Calculated properties

palladium (Pd) (Fm-3m, No. 225), biaxial ε∥ = +1.5%, (111) plane; DFT-PBEsol; cell volume per atom: 14.8 Å^3/atom [experimental value: unstrained Pd (Fm-3m): volume 14.71 Å³/atom (diffraction)]
WO2Cl2 (Pmc21), -3% biaxial strain in the (100) plane; DFT (LDA) (remark: without LO-TO splitting); top zone-centre optical mode: 1108 cm^-1